## ordered Mg<sub>0.25</sub>Zn<sub>0.75</sub>O [Pmm2, orthorhombic], +1.5% isotropic strain within the (001) plane
SCAN results
theoretical band gap E<sub>g</sub>: 1.68 eV
observed: Mg0.25Zn0.75O (alloy, P63mc): band gap 3.83 eV (film, optical absorption)

## BiO<sub>6</sub>Sr<sub>2</sub>Ta [P2<sub>1</sub>/c, monoclinic], in the Ca<sub>2</sub>BiTaO<sub>6</sub> lattice
r²SCAN results
theoretical band gap E<sub>g</sub>: 0.00 eV

## ordered Mg<sub>0.5</sub>Cd<sub>0.5</sub>Te [I-42d, tetragonal]
WC results
theoretical band gap E<sub>g</sub>: 1.58 eV

## CdZnTe2 [P-4m2]
GGA-PBEsol results
theoretical band gap E<sub>g</sub>: 0.83 eV

## CdPb<sub>2</sub>Te<sub>3</sub> [C2/m, monoclinic], in the CdHg<sub>2</sub>Te<sub>3</sub> lattice
AM05 results
theoretical band gap E<sub>g</sub>: 0.00 eV

## CdI2, sheet
HSE06@PBE results
theoretical band gap E<sub>g</sub>: 3.35 eV

## CdS<sub>3</sub>Se<sub>3</sub>Zn<sub>5</sub> [P3m1, trigonal], shear strain of +0.75% between the [1-100] and [11-20] directions
GGA-PBE results
theoretical band gap E<sub>g</sub>: 1.11 eV

## CuGe2Pb3O6 [P4mm]
rSCAN results
theoretical band gap E<sub>g</sub>: 0.00 eV

## N<sub>3</sub>Nb<sub>2</sub>V [P-6m2, hexagonal], under 16 GPa
LDA results
theoretical band gap E<sub>g</sub>: 0.00 eV

## CdCo<sub>4</sub>Fe<sub>2</sub>Si [R-3m, rhombohedral], in the Fe<sub>2</sub>Co<sub>4</sub>ZnSi lattice
GGA-PBE results
theoretical band gap E<sub>g</sub>: 0.00 eV

## Mo<sub>5</sub>W [P2/m, monoclinic], -1.5% uniaxial strain parallel to [100]
GGA-PBE results
theoretical band gap E<sub>g</sub>: 0.00 eV

## GaGe<sub>2</sub>SbTe<sub>5</sub> [P3m1, trigonal], P3m1 site ordering, fraction of unlike pairs = 10%
LDA results
theoretical band gap E<sub>g</sub>: 0.00 eV

## K2PbSnI6 [P4/mmm]
HSE06@PBE results
theoretical band gap E<sub>g</sub>: 1.28 eV

## Fe<sub>2</sub>Ti [C2/m, monoclinic]
GGA-PBEsol results
remark: not the ground state
theoretical band gap E<sub>g</sub>: 0.00 eV

## B2 ScAl [Pm-3m]
revPBE results
theoretical band gap E<sub>g</sub>: 0.00 eV

## NaSb [F-43m, cubic]
HSEsol results
theoretical band gap E<sub>g</sub>: 0.00 eV
observed: NaSb (monoclinic, P21/c): band gap 0.8 eV (approximate)

## TlCu2Br3 [Cmcm], on the lattice of CsCu2Br3
GGA-PBE results
theoretical band gap E<sub>g</sub>: 1.43 eV

## Al<sub>2</sub>GePt<sub>9</sub> [P-3m1, trigonal], in the Ni<sub>9</sub>Al<sub>2</sub>Ge lattice
GGA-PBEsol results
theoretical band gap E<sub>g</sub>: 0.00 eV

## BaO<sub>6</sub>SnTi<sub>2</sub> [P4/mmm, tetragonal], in the SrTi<sub>2</sub>SnO<sub>6</sub> lattice
r²SCAN results
theoretical band gap E<sub>g</sub>: 1.64 eV

## CdSSeZn [P3m1, trigonal], -0.5% isotropic strain within the (0001) plane
GGA-PBEsol results
theoretical band gap E<sub>g</sub>: 0.96 eV
observed: Cd0.5Zn0.5S0.5Se0.5 (wurtzite, P63mc): band gap 2.43 eV (film, 300 K, optical transmission)

## ordered Cd<sub>0.5</sub>Zn<sub>0.5</sub>S [P3m1, trigonal]
PBE0 results
theoretical band gap E<sub>g</sub>: 3.20 eV

## antiperovskite Fe<sub>3</sub>NRh, -1% isotropic strain within the (001) plane
LDA results
theoretical band gap E<sub>g</sub>: 0.00 eV

## AlGaO<sub>6</sub>Sc<sub>2</sub> [P-6m2, hexagonal], -2.4% isotropic strain within the (0001) plane
GW (G0W0 from PBE) results
theoretical band gap E<sub>g</sub>: 5.32 eV

## LiH [Fm-3m], -3% uniaxial strain along [110]
GW (G0W0 from PBE) results
theoretical band gap E<sub>g</sub>: 4.58 eV